Calculated properties

When trigonal SnHfSSe₃ in P3m1 (-3% biaxial strain parallel to (0001)) is calculated with DFT (PBE) (remark: doubtful: the gap is so narrow that the bands may be crossed or inverted), the calculated energy gap is 0.1 eV.
When GeSi3O8 in C2 (+2% biaxial strain in the (001) plane, other dimensions held) is calculated with HSE06@PBE, the calculated energy gap is 6.5 eV.
When orthorhombic AlMg₁₀As in Amm2 (ε_[010] = +2.4%, uniaxial) is calculated with DFT (PBEsol), the calculated energy gap is 0.0 eV.
Experimentally, NaCl (Fm-3m) has a band gap of 8.75 eV (rock salt, mostly low-temperature values). We ran RPBE on rock-salt NaCl in Fm-3m and found that its calculated energy gap is 5.1 eV.
When tetragonal Al₂ScLaO₆ in I4̄2m is calculated with DFT (PBEsol), the calculated energy gap is 3.1 eV.
We ran DFT (r2SCAN) on orthorhombic MoW₂O₉ in Cmmm and found that its calculated energy gap is 0.5 eV.
We ran DFT (r2SCAN) on rhombohedral ordered MgSn₀.₅Si₀.₅O₃ in R3 (ε_[0001] = +3%, uniaxial) and found that its calculated energy gap is 4.3 eV.
We ran GW (G0W0@PBE) on trigonal ordered AlP₀.₅Sb₀.₅ in P3m1 (under uniaxial strain of -3% in the [112̄0] direction, other dimensions fixed) and found that its calculated energy gap is 1.0 eV.
We ran DFT (LDA) on Mn3SnN in R-3m (at 16 GPa) and found that its calculated energy gap is 0.0 eV.
We ran HSE06@PBE on HfSSe in P3m1 and found that its calculated energy gap is 1.3 eV.
As measured, VLi3O4 (Pmn21) has an optical gap of 3.87 eV (single crystal, UV-visible transmission edge). When β-VLi₃O₄ is calculated with hybrid DFT (HSE06), the calculated energy gap is 5.7 eV.
We ran DFT (PBE) on Ta3VO10 in Pm (+1% uniaxial strain along [100]) and found that its calculated energy gap is 1.4 eV.